{"formula": "cubic Mg3NiO4", "sg": "Pm-3m", "case": "uniaxial [110] strain of -1.5%", "xc": "r²SCAN", "net spin moment [Bohr magnetons per atom]": 0.00}
{"formula": "orthorhombic Na2Pd3O4", "sg": "Immm", "case": "uniaxial [001] strain of +1%", "xc": "r²SCAN", "theoretical bandgap [eV]": 0.57}
{"formula": "CrSbF6", "sg": "R-3", "case": "+4.5% shear strain between [1-100] and [0001]", "xc": "HSE", "net spin moment [Bohr magnetons per atom]": 0.38}
{"formula": "cubic ordered Mg0.25Cd0.75O", "sg": "P-43m", "case": "uniaxial [110] strain of +1.5%", "xc": "LDA", "atomic volume [Å³ per atom]": 14.6}
{"formula": "monoclinic Au2AsPO8", "sg": "C2", "case": "uniaxial [010] strain of +3.6%", "xc": "GGA-PBEsol", "remark": "without LO-TO splitting", "highest-frequency Γ mode without LO–TO splitting [cm-1]": 1010}
{"formula": "tetragonal YIn4P5", "sg": "I-4m2", "xc": "PET-OMat-S (machine-learned potential)", "remark": "without LO-TO splitting", "highest-frequency Γ mode without LO–TO splitting [cm-1]": 331}
{"formula": "VTiS3Se", "sg": "P3m1", "xc": "rVV10", "density of states within about 0.2 eV of the Fermi energy [states/eV per atom]": 0.356, "spin polarisation near the Fermi level [%]": 24.52, "G_VRH [GPa]": 26.44, "Young's modulus (Voigt–Reuss–Hill average) [GPa]": 65.02, "elastic stiffness c11 [GPa]": 120.2, "elastic stiffness c12 [GPa]": 22.66}
{"formula": "tetragonal Ca10CuAg", "sg": "I4/mmm", "xc": "PET-OMAD-S (machine-learned potential)", "G_VRH [GPa]": 11.00, "Young's modulus (Voigt–Reuss–Hill average) [GPa]": 28.23, "frequency of the highest optical mode at Γ in the computed cell [cm-1]": 180.2, "formation energy referenced to the P4/mmm phases of Ca5Ag and Ca5Cu [meV per atom]": 1.861, "VRH Poisson's ratio": 0.284, "polycrystalline longitudinal sound velocity [km/s]": 3.973}
{"formula": "CaAuAs", "sg": "P-6m2", "xc": "PET-MAD-S 1.6 (machine-learned potential)", "wavenumber of the lowest-lying optical phonon at the Brillouin zone centre (negative if imaginary) [cm-1]": 48.09}
{"formula": "trigonal TaZr2SiC4", "sg": "P3m1", "case": "external pressure of 4.5 GPa", "xc": "HSE", "atomic volume [Å³ per atom]": 13.8}
{"formula": "orthorhombic Cs2Li4BiSb", "sg": "Pmm2", "xc": "GGA-PBEsol", "ΔHf [eV per atom]": -0.55}
{"formula": "tetragonal Cd2TeO", "sg": "P-4m2", "xc": "RPA@r²SCAN", "remark": "doubtful: the cell and its end members may not have kept one structure", "formation energy referenced to the F-43m phases of CdTe and CdO [meV per atom]": 182.2}
{"formula": "hexagonal Sc3ZnAl3Si2", "sg": "P-62m", "xc": "PET-OMat-S (machine-learned potential)", "bulk elastic modulus [GPa]": 92}
{"formula": "Hf6CNO", "sg": "P312", "case": "-4.5% uniaxial strain along [1-100], other dimensions held", "xc": "GGA-PBEsol", "density of states within about 0.2 eV of the Fermi energy [states/eV per atom]": 0.656, "strain energy per atom [meV per atom]": 34.28, "longitudinal stress in uniaxial tension (+) or compression (−) [GPa]": -16.55}
{"formula": "trigonal Sr3TiAl2O9", "sg": "P-3m1", "case": "(0001)-plane biaxial strain: -1%", "xc": "GGA-PBEsol", "density of states within about 0.4 eV of the Fermi energy [states/eV per atom]": 0.556, "strain energy per atom [meV per atom]": 2.349, "average in-plane normal stress (+ tensile, − compressive) [GPa]": -3.452}
{"formula": "monoclinic ordered Mg0.5Zn0.5S0.75Se0.25", "sg": "Pm", "xc": "r²SCAN-L", "theoretical bandgap [eV]": 2.63}
{"formula": "monoclinic In6As2PSb3", "sg": "C2/m", "xc": "rev-vdW-DF2", "remark": "doubtful: it includes the strain energy of another functional's geometry", "ΔHf [eV per atom]": 0.00}
{"formula": "Cs6OPo2", "sg": "P-3m1", "xc": "DD-r²SCANH", "theoretical lowest direct bandgap [eV]": 3.040}
{"formula": "tetragonal V7Pt", "sg": "I4/mmm", "xc": "MACE-MPA-0 (machine-learned potential)", "remark": "without LO-TO splitting", "highest-frequency Γ mode without LO–TO splitting [cm-1]": 272}
{"formula": "body-centered cubic Nb", "case": "uniaxial [001] strain of -0.75%", "xc": "r²SCAN", "density of states within about 0.2 eV of the Fermi energy [states/eV per atom]": 1.468, "mean Fermi speed [10⁵ m/s]": 5.781, "unscreened plasma energy averaged over polarisation directions [eV]": 9.286, "intraband plasma energy for polarisation parallel to the basal plane [eV]": 9.260, "free-carrier plasma energy in the c direction [eV]": 9.338, "orientation-averaged ρλ product [10⁻¹⁶ Ω m²]": 3.961, "expt.": "unstrained Nb (Im-3m): plasma energy 7.21 eV (from infrared Drude fit, optical), product of resistivity and mean free path 3.7 10⁻¹⁶ Ω m² (the empirical constant of Goodman and Kuhn)"}
{"formula": "quaternary Heusler MnCoNiSn", "sg": "F-43m", "xc": "LDA+SOC", "density of states within about 0.2 eV of the Fermi energy [states/eV per atom]": 0.931, "largest atomic spin magnetic moment [Bohr magnetons]": 3.276, "magnitude of the largest atomic orbital magnetic moment [Bohr magnetons]": 0.048}
{"formula": "orthorhombic HfRu2Ga", "sg": "Immm", "xc": "PBEsol+DMFT", "largest long-lived d-shell local moment in the paramagnetic state [Bohr magnetons]": 0.104, "maximum equal-time d-shell moment [Bohr magnetons]": 1.455, "quasiparticle mass renormalization": 1.135}
{"formula": "monoclinic Li2PtO3", "sg": "C2/m", "case": "uniaxial [100] strain of +2.25%", "xc": "GGA-PBEsol", "atomic volume [Å³ per atom]": 9.3}
{"formula": "tetragonal MgZnGeS4", "sg": "I-4", "case": "uniaxial [110] strain of +1.2%", "xc": "r²SCAN", "wavenumber of the lowest-lying optical phonon at the Brillouin zone centre (negative if imaginary) [cm-1]": 108.7, "⟨ε∞⟩": 5.018, "mean long-wavelength refractive index": 2.240}
{"formula": "rhombohedral GeSn8C", "sg": "R3m", "xc": "HSE", "ΔHf [eV per atom]": 0.42}
{"formula": "rhombohedral ordered GeS0.4Se0.4Te0.2", "sg": "R3m", "xc": "GGA-PBEsol", "remark": "doubtful: it relaxed to a cell whose proportions differ from the given one's by over 8%", "atomic volume [Å³ per atom]": 21.6}
{"formula": "orthorhombic IrPt", "sg": "Pmma", "case": "with the lattice vectors of CoPt", "xc": "HSEsol", "remark": "without LO-TO splitting", "highest-frequency Γ mode without LO–TO splitting [cm-1]": 224}
{"formula": "monoclinic SrW2O6", "sg": "C2/m", "xc": "GGA-PBEsol", "ΔHf [eV per atom]": -2.43}
{"formula": "rhombohedral Pb2S3", "sg": "R-3m", "xc": "rVV10", "density of states within about 0.2 eV of the Fermi energy [states/eV per atom]": 0.567}
{"formula": "rhombohedral CsInBr2", "sg": "R-3m", "xc": "B1WC", "atomic volume [Å³ per atom]": 40.4}
{"formula": "hexagonal PtRh", "sg": "P-6m2", "xc": "r²SCAN", "atomic volume [Å³ per atom]": 14.6}
{"formula": "Hf2S", "sg": "P63/mmc", "xc": "SevenNet-l3i5 (machine-learned potential)", "wavenumber of the lowest-lying optical phonon at the Brillouin zone centre (negative if imaginary) [cm-1]": 50.05}